Simulation summary

Crystal	Space group	Case	Method	Result	measured
V4C3N	Pm-3m, #221	-	PET-OMat-S (machine-learned potential)	V/N 9.0 Å^3/atom	-
GeSi3O8	Cmmm, #65	+1.6% biaxial strain in the (001) plane	PBEsol	hole effective mass (harmonic mean over directions) 1.301 mₑ; energy relative to the unstrained structure 5.838 meV atom⁻¹; mean biaxial stress (tension positive) 6.808 GPa	-
AlY3O6	R3, #146	-	PBEsol	ρ 5.188 g cm⁻³; average nearest-neighbour interatomic distance 2.031 Å; lattice parameter a 5.520 Å; c-axis lattice parameter 14.18 Å; average distance from the Y site to its 6 nearest neighbors 2.276 Å	-
SiCO4	Cmmm, #65	at 8 GPa	PBE+D3(BJ)	largest O–ligand distance in the first coordination shell 1.675 Å; relative volume change -8.629 %	-
hexagonal delafossite ScCuO2	-	-	PBEsol	V/N 12.6 Å^3/atom	volume = 12.79 Å³/atom (250 K, diffraction)
AlAg6Sb	Pmm2, #25	-1% uniaxial strain along [010]	PET-OMAD-S (machine-learned potential)	V/N 17.4 Å^3/atom	-
Cd2Zn2PbGeO8	Pmm2	+3% shear strain between [100] and [010]	PET-OMAD-S (machine-learned potential)	energy relative to the unstrained structure 1.334 meV atom⁻¹; stress in shear 1.115 GPa	-
tetragonal SiS2	I-42d, #122	-	PBEsol	wavenumber of the lowest-lying optical phonon at the Brillouin zone centre (negative if imaginary) 114.9 cm^-1	-
Sn2CuAu	Imm2, #44	-1.5% uniaxial strain along [010]	PBEsol	V/N 20.3 Å^3/atom	-
AgNaO	I4/mmm, #139	started as I4/mmm	PBE	calculated min. direct gap 1.394 eV	-
GaB5N5P	P3m1, #156	-	r2SCAN+D3(BJ)	ρ 3.358 g cm⁻³; average nearest-neighbour interatomic distance 1.623 Å; lattice parameter a 2.602 Å; c-axis lattice parameter 18.95 Å; average distance from the Ga site to its 3 nearest neighbors 1.890 Å	-
RuIr	P4/mmm	+2.25% biaxial strain in the (001) plane	r2SCAN	V/N 14.3 Å^3/atom	-
alpha-Ga2O3	-	-1.5% uniaxial strain along [1-100]	PBEsol	effective mass of electrons 0.23 mₑ	Ga2O3 (alpha (corundum, rhombohedral), R-3c): electron mass = 0.297 m_e (film, in the basal plane, infrared ellipsometry)
MgGe2TeO6	Fm-3m	-	HSE06	calculated energy band gap 3.31 eV	-
HfZrNiP	Pm	-	LDA	enthalpy of formation -1.08 eV per atom	-
wurtzite InN	-	-	CHGNet 0.3.0 (machine-learned potential)	V/N 16.1 Å^3/atom	volume = 15.39 Å³/atom (diffraction)